Computed values

formula  space group  case  functional  remark  result  expt.
Ag2HgGeS3Te  Cm  +1.5% biaxial strain in the (001) plane  r2SCAN0  -  atomic volume 25 A^3/atom  -
Mg2NbPd3  P4/mmm  -  HSE06 hybrid DFT  -  softest optical mode frequency at q = 0 (negative if unstable) 82.89 cm^-1  -
ZrAuIn2  P4/mmm  -  HSE06 hybrid DFT  -  atomic volume 21 A^3/atom  -
NbSi  Fm-3m  -  PBEsol+DMFT  -  theoretical E_g 0.0 eV  -
Na2Pb2S3  C2/m  +0.75% uniaxial strain along [001]  PET-OMAD-S (machine-learned potential)  -  strain energy E_s 0.123 meV atom⁻¹; longitudinal stress in uniaxial tension (+) or compression (−) 0.199 GPa  -
Ti5Ta  P-62m  -  DFT (PBEsol)  -  near-Fermi-level density of states (DOS, window half-width ≈ 0.2 eV) 1.496 states/eV per atom  -
MgAl2Se4  I-42m  -  DFT-LDA  doubtful: it includes the strain energy of another functional's geometry  heat of formation -0.9 eV atom⁻¹  -
YSc3In2N6  P3m1  -  HSE06 hybrid DFT  -  theoretical E_g 1.5 eV  -
wurtsalt ZnZrN2  P3m1  -  r2SCAN+D3(BJ)-ATM  -  static dielectric constant 35  -
ZrVGa  I4/mmm  -  PET-OMat-S (machine-learned potential)  -  C44 76.02 GPa; Poisson's ratio ν_H in the Hill approximation 0.321  -
HfRuI6  P-31m  +1.5% biaxial strain in the (0001) plane, other dimensions held  HISS  -  theoretical E_g 3.0 eV  -
Cu2Bi2O2SSe  P4mm  -  HSE06+D3(BJ)  without LO-TO splitting  top zone-centre optical mode 460 cm^-1  -
Ti4SiC2S  P-6m2  -  DFT (PBEsol)  -  heat of formation -1.1 eV atom⁻¹  -
roquesite (copper indium sulfide)  -  -1% biaxial strain in the (100) plane  DFT (PBEsol)  without LO-TO splitting  top zone-centre optical mode 322 cm^-1  unstrained CuInS2 (I-42d): highest zone-centre phonon = 328 cm⁻¹ (infrared spectroscopy)
Ni2BiPO7  Cm  on the lattice of Ni2VPO7  DFT (PBEsol)  without LO-TO splitting  top zone-centre optical mode 1157 cm^-1  -
HfSn2  Cmcm  -  MACE-MPA-0 (machine-learned potential)  -  softest optical mode frequency at q = 0 (negative if unstable) 62.33 cm^-1  -
ZrHf2Ru  P4mm  -  r2SCAN meta-GGA  -  ρ_ab (phonon-limited, 300 K) 32.83 μΩ·cm; phonon contribution to the c-axis resistivity at 300 K 61.72 μΩ·cm; electron-phonon coupling constant λ 0.793; conduction-electron mean free path at 300 K 3.225 nm  -
Al2SiTe  I-42d  +0.75% shear strain between [001] and [100]  PBE0  -  theoretical minimum direct band gap 2.228 eV; strain energy E_s 0.191 meV atom⁻¹; shearing stress 0.310 GPa  -
LaTlOSe2  Aem2  -  HSE06 hybrid DFT  -  atomic volume 24 A^3/atom  -
GeClBr  C2/m  -  DD-RSH-CAM  -  theoretical minimum direct band gap 4.166 eV  -
Ba2In2O5 (barium indate)  P21/c  -  HSE06 hybrid DFT  -  theoretical minimum direct band gap 3.544 eV  Ba2In2O5 (Ima2): optical gap = 2.94 eV (at an unstated temperature, by diffuse reflectance spectroscopy, on a polycrystal)
ZrAu  Cmcm  -  AM05  -  theoretical E_g 0.0 eV  -
Mg6Si2N  Fm-3m  -  DFT-LDA  doubtful: it includes the strain energy of another functional's geometry  heat of formation -0.3 eV atom⁻¹  -
Ti2TaAlC2  P63mc  -  PET-OMat-S (machine-learned potential)  -  softest optical mode frequency at q = 0 (negative if unstable) 55.65 cm^-1  -
Ta5W  C2/m  -  PET-MAD-S 1.6 (machine-learned potential)  -  atomic volume 18 A^3/atom  -
MoTaW4  Cmmm  -  DFT (PBEsol)  without LO-TO splitting  top zone-centre optical mode 243 cm^-1  -
NaNbS2  P-6m2  -  DFT (PBEsol)  without LO-TO splitting  top zone-centre optical mode 416 cm^-1  -
2H-silicon  -  -  PET-MAD-S 1.6 (machine-learned potential)  -  softest optical mode frequency at q = 0 (negative if unstable) 120.3 cm^-1  -
CoNi2In2  P3m1  -  r2SCAN meta-GGA  doubtful  softest optical mode frequency at q = 0 (negative if unstable) 109.8 cm^-1  -
SrZn2F6  P-31m  -  SOGGA  -  atomic volume 14 A^3/atom  -
ZrTiZn  I4mm  -  HSE06 hybrid DFT  -  Debye temperature from elastic constants 396.9 K  -
PtTeClF  P-1  -  rVV10  doubtful  electron band mass 0.54 mₑ  -